First-principles data

Formula & Symmetry & System & Functional & CBM depth below vacuum [eV] & experiment \\
\hline
ordered Mg₀.₅Cd₀.₅Te(110) slab & I-42d & 9.1 Å film & PBE0@PBE & 3.01 & - \\
wurtzite InSb & P63mc & (10-10) surface, 12.0 Å film & DFT (r2SCAN) & 3.87 & InSb (F-43m): electron affinity 4.59 eV \\
Pb₃SSeTe(100) slab & I4mm & 6.5 Å film & DFT-PBEsol & 4.05 & - \\
ordered Sn₀.₅Ge₀.₅S & - & two-dimensional crystal & DFT-PBE & 3.13 & - \\
Ge2Bi2Se5 & P-3m1 & sheet, 1 layer & r2SCAN+rVV10 & 4.77 & - \\
lithium aluminum tantalum oxide Li₄AlTaO₆ & Amm2 & (010) surface plane, 15.5 Å film & DFT-PBEsol & 1.93 & - \\
ordered CuCl₀.₅Br₀.₅(010) slab & Pmc2₁ & 6.6 Å film & DFT-PBE & 3.14 & - \\
Pb₄S₃O & - & two-dimensional crystal & LAK & 2.90 & - \\